Calculated properties

Task: estimate the rev-vdW-DF2 result for PbGe2SnTe5 in P3m1, no. 156 (+1% biaxial strain in the (0001) plane).
Answer: V/N 30.5 Å³/atom

Task: estimate the GGA-PBEsol result for NiHf2 in Fm-3m, no. 225.
Answer: V/N 19.1 Å³/atom
Experimentally, NiHf2 (I4/mcm) has a volume of 17.95 Å³/atom (diffraction).

Task: estimate the GGA-PBEsol result for Cu2ZnSnS4 in I-4, no. 82.
Answer: V/N 19.4 Å³/atom
Experimentally, it has a volume of 20.02 Å³/atom (293 K, diffraction).

Task: estimate the GGA-PBEsol result for ScB3N4 in P3m1.
Answer: V/N 7.6 Å³/atom

Task: estimate the rev-vdW-DF2 result for Li4Mg in C2/m, no. 12 (+1.5% biaxial strain in the (001) plane).
Answer: V/N 21.0 Å³/atom

Task: estimate the GGA-PBEsol result for TaRe3S4Te4 in R3m.
Answer: V/N 21.6 Å³/atom

Q: What does GGA-PBEsol give for Hf3ZrO8 in Pm-3m, no. 221?
A: The V/N is 10.7 Å³/atom.

Q: What does GGA-PBE give for cubic perovskite CaTiO3?
A: The V/N is 11.7 Å³/atom.
In the lab, CaTiO3 (Pnma) shows a volume of 11.17 Å³/atom (298 K, diffraction).

Task: estimate the PET-MAD-S 1.6 (machine-learned potential) result for InNbO2S2 in Cmmm, no. 65.
Answer: V/N 16.5 Å³/atom

Task: estimate the PET-OMat-S (machine-learned potential) result for In5AlN6 in P3m1, no. 156.
Answer: V/N 15.2 Å³/atom

Q: What does GGA-PBE give for CoF3 in R-3c, no. 167 (remark: doubtful)?
A: The V/N is 11.9 Å³/atom.
Experimentally, CoF3 (R-3c) has a volume of 12.09 Å³/atom (diffraction).

Q: What does GGA-PBEsol give for HfZrSi2O8 in I-4m2, no. 119 (at 20 GPa)?
A: The V/N is 10.0 Å³/atom.

Task: estimate the GGA-PBE result for TiTe in Fm-3m, no. 225 (remark: not the ground state).
Answer: V/N 23.1 Å³/atom
Experimentally, TiTe (P63/mmc) has a volume of 20.34 Å³/atom (diffraction).

Q: What does GGA-PBEsol give for SiO2 in P6222, no. 180 (-1.2% biaxial strain in the (0001) plane)?
A: The V/N is 13.7 Å³/atom.
As measured, unstrained SiO2 (P6222) has a volume of 13.23 Å³/atom (diffraction).

Task: estimate the vdW-DF-cx result for hexagonal diamond Si.
Answer: V/N 20.6 Å³/atom
Experiment gives Si (Fd-3m) a volume of 20.02 Å³/atom (298 K, diffraction).

Task: estimate the PET-OMat-S (machine-learned potential) result for NbP in P63/mmc, no. 194.
Answer: V/N 19.6 Å³/atom